First-principles data

formula	symmetry	case	theory	remark	result	observed
ZrSnSe₄ (zirconium tin selenide)	P2/m, no. 10	2D sheet, thickness of 2 layers	PBE+D3(BJ)	-	cleavage energy 0.42 J/m^2	-
TaNbO₅ (tantalum niobium oxide)	Immm, no. 71	-	GGA-PBE	-	computed largest E_g near the Fermi energy 1.869 eV; computed occupied-unoccupied gap 1.869 eV	-
ZrTiN2	R-3m	neutral Zr-on-Ti antisite, 28-atom cell	GGA-PBEsol	-	average DOS within approximately ±0.4 eV of the Fermi level 0.378 states/eV per atom	-
ordered TiSi₀.₅Ge₀.₅	P6̄m2, no. 187	-	PET-OMat-S (machine-learned potential)	-	volume per atom 17.6 Å^3/atom	-
karrooite (magnesium dititanate)	Cmcm, no. 63	(001) facet, 15.0 Å thick film	GGA-PBEsol	-	average nearest-neighbor distance 1.856 Å; separation of the film's two opposite outermost atomic planes 13.96 Å; minimum atomic pair distance r_min 1.676 Å	-
Sr₂SnBiP₂ (strontium tin bismuth phosphide)	P4mm, no. 99	-	r2SCAN meta-GGA	-	volume per atom 29.6 Å^3/atom	-
intermetallic WPtNi	Imm2, no. 44	(010) facet, 9.4 Å thick film	GGA-PBEsol	-	average nearest-neighbor distance 2.583 Å; separation of the film's two opposite outermost atomic planes 7.509 Å; minimum atomic pair distance r_min 2.559 Å	-
1T-SnSe2	P-3m1	sheet, 3 layers	PBE+D3(BJ)	-	m_h* (harmonic average over directions) 1.218 mₑ	-
Zn₂Ti₃O₈ (zinc titanium oxide)	R3̄m, no. 166	-	MACE-MPA-0 (machine-learned potential)	-	volume per atom 11.6 Å^3/atom	-
intermetallic MnFe₂Co	Cmmm, no. 65	-	MEAM (force field)	without LO-TO splitting	ω_max(Γ) 295 cm⁻¹	-
Si5C3Ge2	P3m1	neutral Si-on-C antisite (site 1 of 3), 30-atom cell	AM05	-	average DOS within approximately ±0.4 eV of the Fermi level 0.222 states/eV per atom	-
La₂HfTiO₇ (lanthanum hafnium titanium oxide)	Imma, no. 74	-	GGA-PBEsol	doubtful: it includes the strain energy of another functional's geometry	ΔH_f -3.47 eV/atom	-
Pt2Mo-type Ni₂Mo	Immm, no. 71	-	GGA-PBEsol	-	a 2.591 Å; length of lattice vector b 3.614 Å; unit-cell parameter c 7.620 Å; theoretical density 9.929 g/cm^3; average nearest-neighbor distance 2.521 Å; minimum atomic pair distance r_min 2.521 Å	-
CoCu₂S₄ (cobalt copper sulfide)	Imma, no. 74	-	TPSS	doubtful: it includes the strain energy of another functional's geometry	ΔH_f -0.17 eV/atom	-
brucite MgH2O2	P-3m1	sheet, 1 layer	PBE+rVV10L	doubtful: it includes the strain energy of another functional's geometry	ΔH_f -1.75 eV/atom	-
GaSb	Pa-3	(001) surface, 7.5 Å film	GGA-PBE	-	CBM depth below vacuum 4.03 eV	GaSb (cubic, F-43m): electron affinity 4.06 eV (300 K)
TaNbN (tantalum niobium nitride)	P4/nmm, no. 129	neutral native nitrogen interstitial (Nᵢ), 24-atom simulation cell, with respect to the elemental phases	GGA-PBE	-	ΔE_f -2.01 eV	-
ZrO2	P42/nmc	Ta substituting for Zr, 25% Ta	GGA-PBE	-	net magnetic moment of the simulation cell (spin only) 0.965 μB; maximum local spin moment 0.310 μB	-
ordered Ta₀.₂₅Nb₀.₇₅N	Pmm2, no. 25	neutral carbon interstitial (Cᵢ), 32-atom simulation cell, with respect to the elemental phases	DFT-LDA	-	ΔE_f 5.39 eV	-
ordered CdSe₀.₅Te₀.₅	R3m, no. 160	gold at the cadmium position (AuCd) (next to 3 Se and 1 Te), site fraction 1/14	GGA-PBEsol	doubtful	mean dopant–neighbour distance over the 4 closest atoms 2.635 Å	-
Bi2Sb2SeSTe4	-	sheet	PBE0@PBE	doubtful	CBM depth below vacuum 4.51 eV	-
Nb2CAs MAX phase	P63/mmc	-	r2SCAN meta-GGA	-	average DOS within approximately ±0.4 eV of the Fermi level 0.335 states/eV per atom	-
Al₃Ga₃PtPd₃La₂	P3m1, no. 156	-	PET-MAD-S 1.6 (machine-learned potential)	-	Voigt–Reuss–Hill shear modulus 53.72 GPa; polycrystalline Young's modulus (Hill) 136.5 GPa; maximum phonon frequency at Γ (simulation cell) 403.2 cm⁻¹; mixing energy relative to La₂Pd₄Ga₃Al₃ and La₂Pt₄Ga₃Al₃ in the P6/mmm structure -5.358 meV/atom	-
TiSnS₄ (titanium tin sulfide)	P3̄m1, no. 164	neutral sulfur vacancy (VS) (next to 3 Ti), (0001) biaxial strain ε = -1.2%, 24-atom cell, relative to the pure elements	PBE+D3(BJ)	-	ΔE_f 2.70 eV	-
Al₂NP	R3m, no. 160	silicon at the phosphorus position (SiP), site fraction 1/7	r2SCAN meta-GGA	doubtful: it includes the strain energy of another functional's geometry	substitution energy 2.92 eV	-
disilicon dinitride oxide	Cmc2₁, no. 36	-	HSE06@PBE	-	computed largest E_g near the Fermi energy 6.605 eV; computed occupied-unoccupied gap 6.605 eV	-
SnPbSTe	R3m, no. 160	neutral tellurium vacancy (VTe), supercell of 28 atoms	GGA-PBE	-	mean radial shift ⟨Δr⟩ of the defect's first neighbours (negative if inward) -0.092 Å; maximum host-atom displacement 0.403 Å	-
Ti₃MoN₂ (titanium molybdenum nitride)	C2, no. 5	-	GGA-PBEsol	-	average DOS within approximately ±0.4 eV of the Fermi level 0.685 states/eV per atom	-
delafossite CoPdO₂	R3̄m, no. 166	(112̄0) facet, 8.4 Å thick film	GGA-PBE	-	WF 4.40 eV	CoPdO2 (R-3m): work function 7.8 eV (single crystal, (0001) face, scanning tunnelling microscopy)
Ag	Fm-3m	(110) surface, 11.7 Å film	RPBE+D3	-	WF 4.03 eV	work function 4.25 eV ((110) face)
Sr2NF	-	(11-20) film, about 8 Å thick ({110} on the underlying cubic axes)	HSE06 hybrid DFT	-	computed min. direct gap 1.220 eV	-
TaAgNaSbO₆	R3, no. 146	-	GGA-PBEsol	doubtful: it includes the strain energy of another functional's geometry	mixing energy relative to Ag₂TaSbO₆ and Na₂TaSbO₆ in the R3̄ structure -1.140 meV/atom	-